With r²SCAN+U, we obtain for CuMn4O8 [C2/m] a calculated lowest direct bandgap of 0.75 eV. Calculations on Au3TaSe4 [P-43m] with HSE06 yield a calculated lowest direct bandgap of 1.77 eV, a calculated energy gap including spin-orbit interaction of 1.29 eV and a calculated smallest direct gap including spin–orbit coupling (SOC) of 1.53 eV. Calculations on Sb2AsSe2 [C2/m] with GW (G₀W₀@HSE06) yield a calculated lowest direct bandgap of 0.60 eV, a quasiparticle weight at the valence band maximum of 0.78, a quasiparticle weight at the conduction band minimum of 0.79, a calculated energy gap including spin-orbit interaction of 0.44 eV and a calculated smallest direct gap including spin–orbit coupling (SOC) of 0.59 eV. With HSE06, we obtain for Ag3PS3 [C2/c] a calculated lowest direct bandgap of 2.67 eV and a calculated energy gap including spin-orbit interaction of 2.48 eV. Calculations on Li6Np2O7 [P-1] with HSE06 yield a calculated lowest direct bandgap of 3.49 eV. With HSE06, we obtain for C4H12N4O7Zn [P-1] a calculated lowest direct bandgap of 5.30 eV and a calculated energy gap including spin-orbit interaction of 5.22 eV. With HSE06, we obtain for Sb3O6TeCl [Cm] a calculated lowest direct bandgap of 4.01 eV, a calculated energy gap including spin-orbit interaction of 3.63 eV and a calculated smallest direct gap including spin–orbit coupling (SOC) of 4.00 eV. With HSE06, we obtain for C16H14N2O3S2 [P-1] a calculated lowest direct bandgap of 3.57 eV and a calculated energy gap including spin-orbit interaction of 3.51 eV. Calculations on NaLi2AcBi2 [P-3m1] with HSE06 yield a calculated lowest direct bandgap of 1.38 eV, a calculated energy gap including spin-orbit interaction of 0.11 eV and a calculated smallest direct gap including spin–orbit coupling (SOC) of 0.86 eV. Calculations on C12H8MnN4S2 [C2/c] with HSE06 yield a calculated lowest direct bandgap of 3.07 eV. With HSE06, we obtain for RbAgZnCl4 [P21/m] a calculated lowest direct bandgap of 4.59 eV and a calculated energy gap including spin-orbit interaction of 4.53 eV. Calculations on CaSn(PO4)2 [C2/c] with HSE06 yield a calculated lowest direct bandgap of 5.84 eV, a calculated energy gap including spin-orbit interaction of 5.63 eV and a calculated smallest direct gap including spin–orbit coupling (SOC) of 5.84 eV. With HSE06, we obtain for UIClF [R3m] a calculated lowest direct bandgap of 2.67 eV. Calculations on NaCa2CrCl8 [P2/m] with r²SCAN+U+rVV10 yield a calculated lowest direct bandgap of 2.63 eV. Calculations on Rb2NaScCl6 [Fm-3m] with HSE06 yield a calculated lowest direct bandgap of 5.54 eV and a calculated energy gap including spin-orbit interaction of 5.52 eV. As measured, MnSe (F-43m) has a band gap of 3.4 eV (film). Calculations on rock-salt MnSe with HSE06 yield a calculated lowest direct bandgap of 3.07 eV. Calculations on CeMn(AsO4)2 [I-4m2] with HSE06 yield a calculated lowest direct bandgap of 2.77 eV. With HSE06, we obtain for AgTeSe3 [C2/m] a calculated lowest direct bandgap of 0.25 eV, a calculated energy gap including spin-orbit interaction of 0.14 eV and a calculated smallest direct gap including spin–orbit coupling (SOC) of 0.26 eV. With r2SCAN, we obtain for Yb2NpO6 [P42/mnm] a calculated lowest direct bandgap of 0.72 eV. Calculations on Ca(H2PO4)2·H2O [P-1] with GW (G₀W₀@r²SCAN) yield a calculated lowest direct bandgap of 9.39 eV, a quasiparticle weight at the valence band maximum of 0.82 and a quasiparticle weight at the conduction band minimum of 0.88. Calculations on Ca(SCN)2 [C2/c] with GW (G₀W₀@r²SCAN) yield a calculated lowest direct bandgap of 6.24 eV, a quasiparticle weight at the valence band maximum of 0.79 and a quasiparticle weight at the conduction band minimum of 0.81. Calculations on Ag2IrF6 [C2/m] with HSE06 yield a calculated lowest direct bandgap of 1.86 eV. Calculations on Na3Fe(NH3)(CN)5·7H2O [P-1] with HSE06 yield a calculated lowest direct bandgap of 5.56 eV and a calculated energy gap including spin-orbit interaction of 5.50 eV. Calculations on wurtzite-stannite Cu2ZnSnS4 with HSE06 yield a calculated lowest direct bandgap of 1.22 eV, a calculated energy gap including spin-orbit interaction of 1.22 eV and a calculated smallest direct gap including spin–orbit coupling (SOC) of 1.22 eV.